First-principles data

Task: estimate the DD-r²SCANH with spin-orbit coupling result for CaInI3 [Cmcm].
Answer: theoretical bandgap 4.1 eV

Q: What does HSE06 give for Ca2Ga2Se2S3 [P1]?
A: The theoretical bandgap is 2.7 eV.

Task: estimate the G0W0 with spin-orbit coupling result for Ag2SiTeS2 [Imm2].
Answer: theoretical bandgap 1.8 eV

Q: What does HSE06+D3 give for Ag2GeTe2Se [Cmc21]?
A: The theoretical bandgap is 0.7 eV.

Q: What does HSE06 give for Bi2MgSnO6 [R3]?
A: The theoretical bandgap is 4.4 eV.

Task: estimate the evGW0 result for Mg2Al2Se3S2 [P-3m1].
Answer: theoretical bandgap 3.3 eV

Q: What does DD-RSH-CAM with spin-orbit coupling give for InGa2As3 [Cc]?
A: The theoretical bandgap is 1.0 eV.

Task: estimate the HSE06 result for Y2CS [R-3m].
Answer: theoretical bandgap 0.4 eV

Task: estimate the HSE06 result for SiSe2 [P2_1/c].
Answer: theoretical bandgap 3.1 eV
When SiSe2 (phase not stated) is measured, the band gap is 2.4 eV.

Q: What does HSE06 give for CuGeAsS [Pca2_1]?
A: The theoretical bandgap is 1.0 eV.

Q: What does GW (G0W0 from r²SCAN) give for α-ZnP2 [P4_32_12] (start: r²SCAN)?
A: The theoretical bandgap is 2.3 eV.
Experimentally, it has a band gap of 2.22 eV (roughly, an indirect gap, at 4.2 K, by optical absorption, on a single crystal).

Q: What does HSE06 give for Ba2NbN3 [C2/c]?
A: The theoretical bandgap is 2.9 eV.